{"formula": "orthorhombic AgInS₂", "xc": "PET-MAD-S 1.6+D3(BJ) (machine-learned potential)", "enthalpy of formation [eV/atom]": -0.6}
{"formula": "rhombohedral NaTaO₃", "sg": "#161", "xc": "DFT (PBEsol)", "enthalpy of formation [eV/atom]": -2.7, "experiment": "NaTaO3 (orthorhombic perovskite, Pnma): formation enthalpy -1378 kJ/mol, or -2.856 eV/atom (powder, 298 K, oxide melt solution calorimetry with thermochemical cycle)"}
{"formula": "orthorhombic SnSi₄Ge₅", "sg": "#44", "xc": "revPBE", "remark": "doubtful: it includes the strain energy of another functional's geometry", "enthalpy of formation [eV/atom]": 0.1}
{"formula": "Si₃AsP₂", "case": "free-standing 2D crystal", "xc": "PBE+D3(BJ)", "remark": "doubtful: it includes the strain energy of another functional's geometry", "enthalpy of formation [eV/atom]": 0.0}
{"formula": "monoclinic ScInGe₂O₇", "sg": "#5", "xc": "DFT-LDA", "remark": "doubtful: it includes the strain energy of another functional's geometry", "enthalpy of formation [eV/atom]": -2.4}
{"formula": "tetragonal Hf₂N₂O", "sg": "#139", "xc": "DFT (r2SCAN)", "enthalpy of formation [eV/atom]": -2.5}
{"formula": "rhombohedral PdPt₃Se₈", "sg": "#148", "xc": "DFT (PBEsol)", "enthalpy of formation [eV/atom]": -0.3}
{"formula": "rhombohedral Mg₂SiSe₆S", "sg": "#146", "xc": "PET-OMat-S (machine-learned potential)", "remark": "doubtful: it includes the strain energy of another functional's geometry", "enthalpy of formation [eV/atom]": -0.5}
{"formula": "rhombohedral GeSb₂Te₄", "sg": "#160", "case": "free-standing 2D crystal, 1 layer thick", "xc": "DFT-LDA", "remark": "doubtful: it includes the strain energy of another functional's geometry", "enthalpy of formation [eV/atom]": 0.0}
{"formula": "2H-WS₂", "case": "free-standing 2D crystal, 1 layer thick", "xc": "DFT (PBEsol)", "remark": "doubtful: it includes the strain energy of another functional's geometry", "enthalpy of formation [eV/atom]": -1.0}
{"formula": "hexagonal ZrMoN₂", "sg": "#187", "xc": "DFT (PBE)", "remark": "doubtful: it includes the strain energy of another functional's geometry", "enthalpy of formation [eV/atom]": -1.0}
{"formula": "monoclinic Hf₂ZrSTe₃Se₂", "sg": "#8", "xc": "r2SCAN+D3(BJ)", "enthalpy of formation [eV/atom]": -1.3}